LiMoOsAl (F-43m) (-2.4% biaxial strain in the (001) plane) was studied in LDA, where its V/N equals 13.2 Å³ per atom. Tl2SrPb2Se4 (C2/m, #12) was studied in SevenNet-l3i5 (machine-learned potential) (remark: doubtful: it relaxed to a cell whose proportions differ from the given one's by over 8%), where its V/N equals 34.2 Å³ per atom. Zr2CO (R-3m) was studied in SevenNet-0 (machine-learned potential), where its V/N equals 12.7 Å³ per atom. Ba2CuAu (P6_3/mmc, #194) was studied in LDA, where its V/N equals 34.4 Å³ per atom. MoPtAl2 (P4/mmm, #123) was studied in PBEsol, where its V/N equals 14.4 Å³ per atom. Within r²SCAN, Hf3NbC4 (P4/mmm) is found to have a V/N of 12.1 Å³ per atom. PdAg (Pmma, #51) was studied in PBEsol, where its V/N equals 15.6 Å³ per atom. RhCuAl2 (Fm-3m, #225) was studied in vdW-DF3-opt2, where its V/N equals 13.3 Å³ per atom. zincblende BP was studied in HSE06, where its V/N equals 11.6 Å³ per atom. In the lab, it shows a volume of 11.77 Å³/atom (diffraction). Within PBEsol, Ba2ZnF6 (P-3m1, #164) is found to have a V/N of 14.2 Å³ per atom. Ag2HgGeTe4 (I-42m, #121) was studied in PBEsol, where its V/N equals 31.3 Å³ per atom. Cd2STe (P-4m2, #115) (+3.6% uniaxial strain along [100]) was studied in PET-MAD-S 1.6 (machine-learned potential), where its V/N equals 30.3 Å³ per atom. Within r²SCAN, ScGa2AlN4 (Amm2, #38) is found to have a V/N of 11.9 Å³ per atom. Within N12, β-Nb2N (P-31m, #162) is found to have a V/N of 13.1 Å³ per atom. Within r²SCAN, ScHfZnIn (P4mm, #99) is found to have a V/N of 19.9 Å³ per atom. WMoIrAl (Pmmm) was studied in r²SCAN+SOC, where its V/N equals 14.8 Å³ per atom.